SnHgS2 (P3m1) (+1.5% uniaxial strain along [11-20]) was studied in HSE06 hybrid DFT (remark: doubtful: two programs disagree under PBEsol), where its theoretical band gap equals 0.46 eV.
Within RPA@PBEsol, intermetallic Nb2MnRu (Fm-3m, No. 225) (remark: doubtful: it includes the strain energy of another functional's geometry) is found to have an energy of formation of -0.17 eV/atom.
AlBAs2 (P-4m2, No. 115) (+1.6% [001] uniaxial strain) was studied in DFT-LDA, where its energy relative to the unstrained cell equals 2.174 meV/atom and its uniaxial stress, positive in tension equals 2.596 GPa.
Within PET-OMAD-S (machine-learned potential), titanium gallium arsenide (Ti6Ga2As) (P-62m, No. 189) is found to have a volume of 16.0 Å³/atom.
HgCd2SeTeS (C2, No. 5) was studied in SevenNet-0+D3(BJ) (machine-learned potential), where its volume equals 29.5 Å³/atom.
Within HSE06+BSE, rhombohedral LaAlO3 (R-3c) (+2.4% biaxial strain in the (10-10) plane) is found to have a refractive index at 589 nm with excitons of 2.155. Experimentally, unstrained LaAlO3 (R-3c) has a refractive index of 2 (at 1240 nm, spectroscopic ellipsometry).
Within HSE06 hybrid DFT, hafnium tantalum nitride (HfTa2N) (P4/nmm, No. 129) is found to have an elastic constant C33 of 389.4 GPa, an elastic constant C44 of 103.0 GPa, a Poisson's ratio (Hill average) of 0.322, a longitudinal speed of sound in a polycrystal of 4.811 km/s, a transverse speed of sound in a polycrystal of 2.466 km/s and an elastic Debye temperature of 332.5 K.
mercury lead fluoride (HgPbF6) (R-3, No. 148) was studied in r2SCAN meta-GGA, where its density equals 6.773 g/cm³, its mean distance to the nearest neighbour equals 2.107 Å, its lattice constant a equals 5.296 Å, its lattice constant c equals 15.80 Å and its mean distance from the Pb site to its 6 nearest neighbours equals 2.081 Å.
β-MoB (ε_biax = +1% in the (010) plane) was studied in DFT (PBEsol) (remark: without LO-TO splitting), where its top optical phonon equals 670 cm-1.
trirutile-type Bi2MgO6 (ε = +3% along [001], all other strain components zero) was studied in HSE06 hybrid DFT, where its theoretical smallest direct gap equals 0.734 eV. When unstrained Bi2MgO6 (P42/mnm) is measured, the optical gap is 1.61 eV (diffuse reflectance).
Within r2SCAN meta-GGA, gamma-AlTi (P4/mmm, No. 123) is found to have a lattice constant a of 2.816 Å, a lattice constant c of 4.049 Å, a density of 3.872 g/cm³ and a mean distance to the nearest neighbour of 2.816 Å. Experiment gives AlTi (tetragonal P4/mmm) a = 2.831, c = 4.067 Å (phase in multiphase Ta-doped Ti-Al alloy, XRD Rietveld refinement). Experiment gives AlTi (γ, L1_0, P4/mmm) a density of 3.837 g/cm³.
SiSSe (C2/m) (at 3 GPa) was studied in HSE06+D3, where its volume equals 23.2 Å³/atom.
Within DFT-LDA, MgGa2 (P6/mmm) is found to have a density of states within about 0.2 eV of the Fermi level of 0.343 states/eV per atom.
MgGeZn2SO3 (Pmm2) was studied in r2SCAN+rVV10, where its volume equals 16.2 Å³/atom.
intermetallic LuNi4Al (F-43m, No. 216) was studied in r2SCAN meta-GGA, where its volume equals 13.1 Å³/atom.
Within r2SCAN meta-GGA, AsNO (P-4, No. 81) is found to have a lowest optical phonon at the zone centre (negative if imaginary) of 67.40 cm⁻¹, a mean lattice thermal conductivity at 300 K of 16.30 W/(m K), a lattice thermal conductivity across the c axis at 300 K of 18.64 W/(m K), a lattice thermal conductivity along the c axis at 300 K of 11.64 W/(m K) and a mean lattice thermal conductivity at 300 K with a single isotope of each element of 16.31 W/(m K).
InSCl (P21/m) was studied in PET-OMat-S+D3(BJ) (machine-learned potential) (remark: doubtful: it relaxed to a cell whose proportions differ from the given one's by over 8%), where its lowest optical phonon at the zone centre (negative if imaginary) equals 41.75 cm⁻¹.
GaLiSeS (I2_12_12_1, No. 24) was studied in WC, where its volume equals 21.6 Å³/atom.
scandium nickel arsenide (Sc2NiAs) (Amm2, No. 38) ((001) in-plane biaxial strain of -3%, no out-of-plane cell relaxation) was studied in PET-OMat-S (machine-learned potential) (remark: without LO-TO splitting), where its top optical phonon equals 289 cm-1.
Within HISS, Al3BAs2P2 (Fmm2, No. 42) is found to have a hole mass (harmonic mean over directions) of 0.299 m_e, a shear modulus (Hill average) of 65.20 GPa, a Young's modulus (Hill average) of 161.3 GPa, a highest zone-centre vibration of the computed cell of 650.4 cm⁻¹, an energy of mixing from B2AsP and Al2AsP in the P-4m2 structure of 120.7 meV/atom and a Poisson's ratio (Hill average) of 0.237.
Within HSE06+BSE, trirutile Ta2MgO6 (+1.6% [110] uniaxial strain) is found to have a refractive index at 589 nm with excitons of 2.319. As measured, unstrained Ta2MgO6 (P42/mnm) has a refractive index of 2.07 (in the basal plane, direct focusing in a polarizing microscope).
Within HSE06 hybrid DFT, ordered Cd0.75Zn0.25S (P-43m, No. 215) is found to have a theoretical band gap of 2.35 eV.
Within DFT-LDA, titanium niobium carbide (TiNb3C4) (Pm-3m, No. 221) is found to have a density of states within about 0.2 eV of the Fermi level of 0.325 states/eV per atom.
Within SOGGA, Co2GaAl (Fm-3m) is found to have a theoretical band gap of 0.00 eV.